Simulation summary

Formula	Symmetry	System	Theory	Remark	Result	experimental value
Hf1 Si4 Ta1 Ti2	Pm, monoclinic	-	PET-OMAD-S (machine-learned potential)	-	bulk modulus K 158 GPa	-
Au1 Cu2 In1	F-43m, cubic	-	SevenNet-l3i5 (machine-learned potential)	-	mean atomic volume 16.1 Å³ per atom	-
B1 SiC	-	ε_biax = +3% in the (001) plane, all other strains zero	PET-OMat-S (machine-learned potential)	without LO-TO splitting	highest-frequency Γ mode without LO–TO splitting 425 cm^-1	unstrained SiC (3C (zinc blende), F-43m): highest zone-centre phonon 797.5 cm⁻¹ (292 K, FTIR reflectance)
Na1 O6 Pb2 Y1	P4/mmm, tetragonal	fixed NaYSn2O6 cell	PBEsol	-	average distance from each atom to its closest neighbor 2.161 angstrom; average distance from the Pb site to its 6 nearest neighbors 2.042 angstrom	-
tetragonal CsO2	-	-2% biaxial strain parallel to (001)	PBEsol	-	wavenumber of the lowest-lying optical phonon at the Brillouin zone centre (negative if imaginary) 148.0 cm^-1	-
Ba2SnPbO6	P4/mmm	P4/mmm order with 33% unlike pairs	r²SCAN	-	mass density 7.699 g cm⁻³; average distance from each atom to its closest neighbor 2.255 angstrom	-
tiemannite (HgSe)	-	+1.5% biaxial strain parallel to (001)	MACE-MPA-0 (machine-learned potential)	without LO-TO splitting	highest-frequency Γ mode without LO–TO splitting 104 cm^-1	unstrained HgSe (F-43m): highest zone-centre phonon 132 cm⁻¹ (far-infrared reflectivity)
Al1 Ga1 O3	Cm, monoclinic	at 20 GPa	PBE	-	ΔV/V -13.37 %	-
Ca1 F1 H3 Hg1	Amm2, orthorhombic	-	PBE+D3	doubtful: it includes the strain energy of another functional's geometry	formation enthalpy -0.67 eV/atom	-
SnSiGe2	P-4m2	+2% biaxial strain in the (001) plane	LDA	-	mean atomic volume 25.1 Å³ per atom	-
ordered Sr0.875Ca0.125TiO3	Pm-3m, cubic	+1% biaxial strain parallel to (111)	PBE	-	a-axis length 7.905 angstrom; mass density 4.776 g cm⁻³; average distance from each atom to its closest neighbor 2.130 angstrom; minimum first-shell coordination distance d_min of Sr 2.772 angstrom; largest Sr–ligand distance in the first coordination shell 2.830 angstrom; strain component in the direction normal to (111) -0.624 %	-
S	P3121, trigonal	+2.4% biaxial strain parallel to (11-20)	PET-OMat-S+D3(BJ) (machine-learned potential)	-	wavenumber of the lowest-lying optical phonon at the Brillouin zone centre (negative if imaginary) 123.7 cm^-1	-